Computed values

Task: estimate the DFT (PBEsol) result for ZnMn2Te4 (Fd-3m).
Answer: phonon-limited resistivity at 300 K 70.0 μΩ cm

Q: What does DFT (PBEsol) give for tetragonal Fe3Pt4Ag (P4/mmm)?
A: The phonon-limited resistivity at 300 K is 5.1 μΩ cm.

Task: estimate the r2SCAN meta-GGA result for tetragonal Sr2Ca2Mg (I4/mmm).
Answer: phonon-limited resistivity at 300 K 22.0 μΩ cm

Task: estimate the DFT (PBEsol) result for tetragonal FePt2 (I4/mmm).
Answer: phonon-limited resistivity at 300 K 4.2 μΩ cm

Q: What does r2SCAN meta-GGA give for cubic Li15Pd4 (I-43d)?
A: The phonon-limited resistivity at 300 K is 30.0 μΩ cm.

Experiment gives TlBi2 (P6/mmm) a resistivity of 103.7 μΩ cm (hexagonal AlB2-type, ceramic, 300 K, four-probe resistivity).
Q: What does PBEsol + spin-orbit coupling give for hexagonal TlBi2 (P6/mmm)?
A: The phonon-limited resistivity at 300 K is 46.0 μΩ cm.

Q: What does r2SCAN meta-GGA give for Mg2Rh (I4/mmm)?
A: The phonon-limited resistivity at 300 K is 6.1 μΩ cm.

Task: estimate the r2SCAN meta-GGA result for Zr6C5O (C2/m).
Answer: phonon-limited resistivity at 300 K 16.0 μΩ cm

Q: What does r2SCAN meta-GGA give for hexagonal ScNi3Ga2 (P6_3/mmc)?
A: The phonon-limited resistivity at 300 K is 12.0 μΩ cm.

Task: estimate the r2SCAN meta-GGA result for hexagonal NdPdAs (P6_3/mmc).
Answer: phonon-limited resistivity at 300 K 89.0 μΩ cm

Q: What does PBEsol + spin-orbit coupling give for tetragonal ScTe4 (P4/mcc)?
A: The phonon-limited resistivity at 300 K is 52.0 μΩ cm.

Q: What does r2SCAN meta-GGA give for cubic LaRhSi (P2_13)?
A: The phonon-limited resistivity at 300 K is 73.0 μΩ cm.

Task: estimate the PBEsol + spin-orbit coupling result for tetragonal Pt5AlP (P4/mmm).
Answer: phonon-limited resistivity at 300 K 22.0 μΩ cm

Q: What does r2SCAN meta-GGA give for tetragonal VNi2Zn (P4/mmm)?
A: The phonon-limited resistivity at 300 K is 13.0 μΩ cm.

Q: What does r2SCAN meta-GGA give for L12 Cu3Al (Pm-3m)?
A: The phonon-limited resistivity at 300 K is 4.0 μΩ cm.

Q: What does r2SCAN meta-GGA give for BaPtSn (P213)?
A: The phonon-limited resistivity at 300 K is 40.0 μΩ cm.

Q: What does PBEsol + spin-orbit coupling give for tetragonal HfCuGe (I4/mmm)?
A: The phonon-limited resistivity at 300 K is 12.0 μΩ cm.

Task: estimate the DFT (PBEsol) result for tetragonal Fe6AlGe (P4/mmm).
Answer: phonon-limited resistivity at 300 K 18.0 μΩ cm

Q: What does r2SCAN meta-GGA give for ThCoGa (P-62m)?
A: The phonon-limited resistivity at 300 K is 57.0 μΩ cm.

Q: What does r2SCAN meta-GGA give for Mg17Al12 (I-43m)?
A: The phonon-limited resistivity at 300 K is 15.0 μΩ cm.

Task: estimate the r2SCAN meta-GGA result for hexagonal RhB (P6_3/mmc).
Answer: phonon-limited resistivity at 300 K 7.4 μΩ cm

Q: What does DFT (PBEsol) give for rhombohedral Pd20Te7 (R-3)?
A: The phonon-limited resistivity at 300 K is 98.0 μΩ cm.

Task: estimate the r2SCAN meta-GGA result for tetragonal Nb5Pd4P4 (I4/m).
Answer: phonon-limited resistivity at 300 K 70.0 μΩ cm

Q: What does PBEsol + spin-orbit coupling give for cubic V6SnSb (Pm-3)?
A: The phonon-limited resistivity at 300 K is 86.0 μΩ cm.